DFT results

α-aluminum fluoride in R-3c, rhombohedral by r2SCAN meta-GGA -> volume 11 Å³/atom [lab value: volume 10.90 Å³/atom (diffraction)]
hexagonal NaSnN in P6_3mc, hexagonal by r2SCAN+rVV10 -> volume 17 Å³/atom [lab value: volume 17.44 Å³/atom (220 K, diffraction)]
cubic W3Cu2SiC in Fd-3m, cubic by r2SCAN meta-GGA -> volume 12 Å³/atom
orthorhombic InOCl (indium oxychloride) in Pmmn, orthorhombic by rev-vdW-DF2 -> volume 20 Å³/atom
monoclinic Ba2Mg4Mn2Rh3Pd4 in Cm, monoclinic by r2SCAN+rVV10 -> volume 20 Å³/atom
tetragonal Li2NiZnSb2 in I-42d, tetragonal by r2SCAN meta-GGA -> volume 18 Å³/atom
rhombohedral La3YRu6Os2 in R-3m, rhombohedral by r2SCAN meta-GGA -> volume 19 Å³/atom
trigonal BiZr9Te17 in P3m1, trigonal by r2SCAN meta-GGA -> volume 32 Å³/atom